DFT results

Formula; Space group; Case; Method; Remark; Result; experiment
PtNa2C6N6; No. 162; +1.5% biaxial strain in the (0001) plane, other dimensions held; GGA-PBEsol; doubtful; hole effective mass (harmonic mean over directions) 4.060 m_e; -
elemental bromine; No. 69; -; r2SCAN+D3(BJ); -; average volume per atom 34.9 Å³/atom; Br (Cmce): volume 31.89 Å³/atom (5 K, diffraction)